| Crystal | Space group | Case | Method | Remark | Result | measured |
|---|---|---|---|---|---|---|
| Ti$_2$NbZrO$_8$ | C222, No. 21 | - | GGA-PBE | - | largest single-site spin moment (m$_{max}$) 0.239 Bohr magnetons | - |
| Ni$_2$MgO$_3$ | P-3m1, No. 164 | -3% isotropic strain within the (0001) plane | r²SCAN | - | largest single-site spin moment (m$_{max}$) 1.663 Bohr magnetons | - |
| FeNiO2 | P2/m | - | GGA-PBE | - | largest single-site spin moment (m$_{max}$) 3.547 Bohr magnetons | - |
| VWCa$_2$O$_6$ | P2$_1$/c, No. 14 | - | r²SCAN | - | largest single-site spin moment (m$_{max}$) 2.370 Bohr magnetons | - |
| Tl2MnCrF7 | Imma | - | r²SCAN | - | largest single-site spin moment (m$_{max}$) 4.620 Bohr magnetons | - |
| FeGaO$_3$ | R3c, No. 161 | lattice parameters set to InFeO$_3$ values | r²SCAN | - | largest single-site spin moment (m$_{max}$) 4.143 Bohr magnetons | unstrained FeGaO3 (Pna21): ordered moment 4.5 μB (for Fe, Fe2 site) |
| CeVO4 | I41/amd | - | r²SCAN | - | largest single-site spin moment (m$_{max}$) 0.806 Bohr magnetons | - |
| BiMnNa | P4/nmm, No. 129 | +1.5% isotropic strain within the (110) plane | vdW-DF-cx | - | largest single-site spin moment (m$_{max}$) 4.182 Bohr magnetons | unstrained BiMnNa (P4/nmm): ordered moment 4.5 μB (for Mn, give or take 0.1, at 16 K, by neutron diffraction) |
| V$_3$SbO$_6$ | R3, No. 146 | - | PBE+U | - | largest single-site spin moment (m$_{max}$) 2.630 Bohr magnetons | - |
| Fe$_3$InO$_6$ | R3, No. 146 | -1% isotropic strain within the (0001) plane | GGA-PBEsol | - | largest single-site spin moment (m$_{max}$) 3.730 Bohr magnetons; energy relative to the unstrained structure 2.461 meV per atom; average in-plane stress (σ$_{xx}$ + σ$_{yy}$)/2 (tensile > 0) -3.379 GPa | - |
| Ag$_2$ReCl$_6$ | R-3, No. 148 | - | DFT-LDA | not the ground state | largest single-site spin moment (m$_{max}$) 2.171 Bohr magnetons | - |
| Ni$_2$SrB$_2$O$_7$ | C2, No. 5 | - | r²SCAN | - | largest single-site spin moment (m$_{max}$) 1.860 Bohr magnetons | - |
| VZrS$_4$ | P-3m1, No. 164 | - | r²SCAN | - | largest single-site spin moment (m$_{max}$) 1.167 Bohr magnetons | - |
| VBiS$_4$ | P2/m, No. 10 | ε_[010] = +1.5%, uniaxial | PBE+D3(BJ) | - | largest single-site spin moment (m$_{max}$) 0.270 Bohr magnetons; energy relative to the unstrained structure 1.245 meV per atom; uniaxial normal stress (compression negative) 1.419 GPa | - |
| lithium cobalt molybdenum oxide (LiCoMo2O8) | #15 | - | PBE+U | - | largest single-site spin moment (m$_{max}$) 3.060 Bohr magnetons | - |
| Ta3Fe2NiC | Fd-3m | - | GGA-PBE | - | largest single-site spin moment (m$_{max}$) 0.900 Bohr magnetons | - |